Calculated properties

Compound	Symmetry	System	Theory	V/N [Å³/atom]	observed
Ga3N2As	Imm2	-	GGA-PBEsol	14.4	-
YSc2GaN4	Cm	at 8 GPa	GGA-PBEsol	11.2	-
Zn$_{2}$GaAl$_{3}$O$_{8}$	Cm	+1.5% biaxial strain parallel to (001)	MACE-MPA-0+D3(BJ) (machine-learned potential)	10.3	-
Ga$_{3}$AlO$_{6}$	Cm	-2% axial strain in the [010] direction	PET-MAD-S 1.6+D3(BJ) (machine-learned potential)	10.0	-
vacancy-ordered double perovskite Rb$_{2}$WCl$_{6}$	Fm$\bar{3}$m	-1% biaxial strain parallel to (111)	revPBE	31.7	unstrained Rb2WCl6 (Fm-3m): volume = 27.42 Å³/atom (293 K, diffraction)
BeZrCTe	R3m	-	rev-vdW-DF2	16.7	-
Pb$_{4}$SnSe$_{5}$	I4/mmm	-	GFN1-xTB (tight binding)	25.2	-
La$_{2}$ScTl$_{9}$	P$\bar{3}$m1	-	PET-OMAD-S (machine-learned potential)	26.5	-
MoSSe	P$\bar{3}$m1	-	DFT-LDA	18.2	-
4H-silicon carbide	-	-1% biaxial strain parallel to (10$\bar{1}$0)	GFN1-xTB (tight binding)	11.1	unstrained SiC (R3m): volume = 10.36 Å³/atom (diffraction)
Hf$_{4}$AlGa	P4/mcc	-	GGA-PBE	20.2	-
TaNbN$_{2}$	Imm2	-	SevenNet-l3i5 (machine-learned potential)	11.0	-
InVC$_{2}$	P3m1	+2% axial strain in the [0001] direction	GGA-PBE	14.2	-
Hf$_{5}$N$_{5}$O$_{2}$	C2/m	-	GGA-PBEsol	11.3	-
HfWTi$_{2}$O$_{8}$	Cmmm	-3% axial strain in the [100] direction	PET-OMat-S (machine-learned potential)	11.4	-
Al$_{2}$CS	R3m	-	MACE-MPA-0+D3(BJ) (machine-learned potential)	15.2	-
BaCoF4	Cmc21	-	GGA-PBEsol	14.6	volume = 15.02 Å³/atom (diffraction)
Cs$_{3}$FeNi$_{2}$F$_{9}$	P6$_{3}$/mmc	-	PBE+U	16.3	-
titanium nitride	-	+1.5% axial strain in the [110] direction	PET-OMAD-S (machine-learned potential)	9.3	unstrained TiN (Fm-3m): volume = 9.51 Å³/atom (diffraction)
HZO	Pc	-	GGA-PBEsol	11.5	-
InGaSb$_{2}$	F$\bar{4}$3m	-	PET-MAD-S 1.6 (machine-learned potential)	32.0	-
In$_{2}$PAs	P$\bar{4}$m2	-	RPBE	29.3	-
FeGa4	Im-3m	-	PET-OMat-S (machine-learned potential)	17.3	-
Ta$_{3}$NbSe$_{10}$	P4mm	-	GGA-PBE	40.0	-
GeBiSb$_{3}$Te$_{7}$	P3m1	-	DFT-LDA	30.7	-
Ni5Ga3	Cmmm	-2% uniaxial strain along [001]	r2SCAN meta-GGA	11.5	unstrained Ni5Ga3 (Cmmm): volume = 11.92 Å³/atom (diffraction)
LaMnGa$_{2}$	P4/mmm	-	MACE-MPA-0 (machine-learned potential)	20.2	-
CuGaSSe	Ama2	-	GGA-PBE	21.2	-
Li6S2HI	C2	+3% biaxial strain in the (001) plane	PBEsol+D3	17.8	-
Mg$_{4}$Zn$_{3}$O$_{7}$	R$\bar{3}$m	+2.4% biaxial strain parallel to (0001)	MACE-MPA-0 (machine-learned potential)	10.2	-
wurtzite cadmium oxide	-	-	GGA-PBEsol	16.1	CdO (Fm-3m): volume = 12.94 Å³/atom (diffraction)
In$_{3}$GaAl$_{2}$N$_{6}$	P3m1	-3% axial strain in the [0001] direction	MACE-MPA-0+D3(BJ) (machine-learned potential)	13.0	-